## AgAuTe4 (P2/c, #13), (100) in-plane biaxial strain of -3%
PET-MAD-S 1.6 (machine-learned potential) results
strain energy per atom: 10.77 meV atom⁻¹
avg. in-plane stress (+ = tension): -2.035 GPa

## 2H-AsGa
GFN1-xTB (tight binding) results
volume per atom: 24.1 Å3/atom
measured: AsGa (F-43m): volume 22.59 Å³/atom (diffraction)

## CoCrO4Pt2 (C2/m, #12), (001) in-plane biaxial strain of -1.5%
GGA-PBEsol results
volume per atom: 10.3 Å3/atom

## GeSi13 (Cm, #8), (001) in-plane biaxial strain of -1.5%
MACE-MPA-0 (machine-learned potential) results
strain energy per atom: 4.390 meV atom⁻¹
avg. in-plane stress (+ = tension): -2.295 GPa

## AgSn (P-6m2), on the lattice of AgAl
r²SCAN results
lowest q = 0 optical phonon frequency ν_opt (minus sign if imaginary): 97.93 cm^-1

## BaF4Ni (Cmc21, #36)
GGA-PBEsol results
max. atomic spin moment ms: 1.683 μB
measured: ordered moment 2 μB (for Ni, roughly, at 4.2 K, by neutron diffraction, on a powder)

## LiTiC2O6 (R32)
GGA-PBE results
computed energy band gap: 0.00 eV

## Fe4Co (Fmmm), -1.5% uniaxial strain along [100]
GGA-PBEsol results
remark: doubtful
electronic DOS in a window of about ±0.2 eV centered on the Fermi energy: 1.002 states/eV per atom

## rock-salt SrTe (Fm-3m), +1.5% biaxial strain in the (001) plane
GGA-PBEsol results
remark: doubtful
electron effective mass: 0.35 m_0

## Ge2Se3Sn (P-3m1, #164), (0001) in-plane biaxial strain of +2%
GGA-PBEsol results
volume per atom: 23.5 Å3/atom

## Hg2MgS3 (Pmn21, #31)
LDA results
volume per atom: 23.8 Å3/atom

## NbO6RuSr2 (I4/m, #87)
revPBE results
electronic DOS in a window of about ±0.2 eV centered on the Fermi energy: 0.337 states/eV per atom
spin polarization ratio near the Fermi energy: -88.04 %
max. atomic spin moment ms: 0.744 μB

## BrMg2P (R3m, #160), fixed Mg2AsBr cell
PBE0 results
computed smallest direct gap: 1.820 eV

## AlBN2 (Pmm2, #25), at a pressure of 6 GPa
r2SCAN+rVV10 results
computed energy band gap: 3.15 eV

## NiFe (R-3m)
GGA-PBE results
electronic DOS in a window of about ±0.2 eV centered on the Fermi energy: 0.909 states/eV per atom
⟨vF⟩: 3.432 10⁵ m/s
spin polarization ratio near the Fermi energy: -62.39 %
max. atomic spin moment ms: 2.551 μB
measured: NiFe (alloy, Fm-3m): ordered moment 2.6 μB (for Fe, neutron diffuse scattering)

## C2Li2MgO6 (R-3, #148)
PW91 results
remark: doubtful: it includes the strain energy of another functional's geometry
ΔEf: -1.99 eV per atom